DFT results

When SrSeO4 (P21/c) is measured, b = 7.34 Å (single crystal, single-crystal X-ray diffraction, on the paper's own axes) and the density is 4.25 g/cm³. We ran HSE06 on SrSeO4 (P21/c) and found that its lattice constant a is 6.911 Å, its lattice constant b is 7.390 Å, its lattice constant c is 8.674 Å, its density is 4.314 g/cm³, its mean distance to the nearest neighbour is 1.791 Å and its β of the conventional cell is 126.7 °.

We ran r2SCAN on Hf substituting for Ta (next to 7 Mo, 4 Ta and 3 W) in Ta4W2Mo3 (P-3m1) (6.25% Hf) and found that its lattice constant a is 4.547 Å, its lattice constant c is 8.374 Å, its mean distance from the doped site to its 14 nearest neighbours is 2.987 Å and its change in volume per atom is 0.423 %.

When ZnTiN$_{2}$ (I$\bar{4}$2d, #122) is calculated with r2SCAN, the lattice constant a is 4.576 Å and the lattice constant c is 9.133 Å.

When Ta substituting for Fe in L12 Ni3Fe (Pm-3m) (1 in 8) is calculated with r2SCAN, the lattice constant a is 3.533 Å, the mean distance from the doped site to its 12 nearest neighbours is 2.538 Å and the change in volume per atom is 1.666 %.

We ran r2SCAN on Se substituting for As (site 3 of 4) in Ga7P3As4 (R3m) (25% Se) and found that its lattice constant a is 3.974 Å, its lattice constant c is 68.22 Å, its mean distance from the doped site to its 4 nearest neighbours is 2.528 Å and its change in volume per atom is 2.598 %.

When La$_{5}$Co$_{2}$Sn (Fmmm, #69) is calculated with PBEsol, the lattice constant a is 11.04 Å, the lattice constant b is 11.05 Å and the lattice constant c is 13.77 Å.

We ran r²SCAN+rVV10 on P-site Si (Si$_\text{P}$) in NiPSe$_{3}$ (C2/m, #12) (1 out of 6) (remark: not the ground state) and found that its lattice constant a is 6.131 Å, its lattice constant b is 10.62 Å, its lattice constant c is 6.899 Å, its mean distance from the doped site to its 4 nearest neighbours is 2.242 Å and its change in volume per atom is -0.564 %.

When Bi-site As (As$_\text{Bi}$) (site 2 of 4) in alpha-K$_{2}$Bi$_{8}$Se$_{13}$ (1 out of 16) is calculated with HSE06, the lattice constant a is 4.182 Å, the lattice constant b is 12.28 Å, the lattice constant c is 13.91 Å, the mean distance from the doped site to its 6 nearest neighbours is 2.864 Å and the change in volume per atom is -0.243 %.

When Co-site Pd (Pd$_\text{Co}$) (site 2 of 2) in Ru$_{3}$Co$_{2}$NiCu$_{2}$ (C222, #21) (1 out of 8) is calculated with r2SCAN, the lattice constant a is 5.205 Å, the lattice constant b is 7.289 Å, the lattice constant c is 5.197 Å, the mean distance from the doped site to its 12 nearest neighbours is 2.642 Å and the change in volume per atom is 1.074 %.

We ran r2SCAN on As-site Ge (Ge$_\text{As}$) (site 1 of 2) in Ba$_{8}$AgAs$_{5}$ (I$\bar{4}$, #82) (10% Ge-doped) and found that its lattice constant a is 10.08 Å, its lattice constant c is 9.989 Å, its mean distance from the doped site to its 8 nearest neighbours is 3.466 Å and its change in volume per atom is 0.439 %.

We ran r2SCAN on Sr$_{3}$Pt$_{4}$Zn$_{4}$ (I$\bar{4}$3m, #217) and found that its lattice constant a is 7.797 Å.

When Ge-site Sn (Sn$_\text{Ge}$) in chalcopyrite CdGeP$_{2}$ (1 out of 8) is calculated with r2SCAN, the lattice constant a is 5.786 Å, the lattice constant c is 10.92 Å, the mean distance from the doped site to its 4 nearest neighbours is 2.498 Å and the change in volume per atom is 1.654 %.